Computed values

formula  symmetry  system  theory  remark  result  experiment
NaAuSe2  C2/m, monoclinic  -  MACE-MPA-0 (machine-learned potential)  -  V/N 27.7 Å³/atom  NaAuSe2 (P21/c): volume 23.74 Å³/atom (diffraction)
Tl2ZnF4  I4/mmm, tetragonal  -  r²SCAN  -  conduction-band effective mass 0.46 m_0  -
SrCu2Ga2  P4/nmm  -  MACE-MPA-0 (machine-learned potential)  -  K0 56 GPa  -
VPtS4  Cm  spins up-up-down  rev-vdW-DF2  -  net magnetic moment μ 0.05 μB/atom  -
Mg6TiO8  Fm-3m, cubic  -  SevenNet-0 (machine-learned potential)  -  formation enthalpy -2.78 eV atom⁻¹  -
1T-HfSe2  -  under +3.38% shear between [11-20] and [1-100]  EV93  -  calculated minimum vertical band gap 1.461 eV  unstrained HfSe2 (1T, P-3m1): smallest direct gap 2.02 eV (reflectivity)
N  P21, monoclinic  at p = 1 GPa  B1WC  -  calculated minimum vertical band gap 8.941 eV  N2 (Pa-3): optical gap 8.5 eV (film, 6 K, VUV absorption)
ordered Hf0.25Zr0.5Ti0.25S2  C222, orthorhombic  -  GFN1-xTB (tight binding)  doubtful: it relaxed to a cell whose proportions differ from the given one's by over 8%  V/N 23.2 Å³/atom  -
Cu3Ge  Pm-3m, cubic  -  MACE-MPA-0 (machine-learned potential)  -  V/N 12.9 Å³/atom  -
SrMnIrAs2  F222, orthorhombic  +0.8% strain applied along the [001] axis  PBEsol+DMFT  -  long-time d-shell moment in the paramagnet (maximum over sites) 2.492 μ_B; maximum equal-time d-shell moment 2.941 μ_B  -
CaCu2Ga  R-3m, rhombohedral  -  r²SCAN  -  V/N 18.9 Å³/atom  -
Sc3AlN4  P21/m  -  GGA-PBEsol  -  formation enthalpy -1.85 eV atom⁻¹  -
C14H8S6  P21/c, monoclinic  at p = 4 GPa  vdW-DF-cx  -  calculated minimum vertical band gap 1.086 eV  -
SrVMnP2  I-4m2, tetragonal  -  SCAN+rVV10  doubtful  mean density of states in a window of roughly ±0.2 eV centred on EF 0.394 states/eV per atom; spin polarization near the Fermi level -44.84 %; maximum atom-resolved spin moment 3.182 μ_B  -
TaTiSi  P-62m, hexagonal  lattice fixed to that of TaMoSi  LAK  -  mean density of states in a window of roughly ±0.2 eV centred on EF 0.749 states/eV per atom  -
ordered Cd0.5Hg0.25Zn0.25S  R3m, rhombohedral  -  GGA-PBEsol  -  V/N 23.5 Å³/atom  -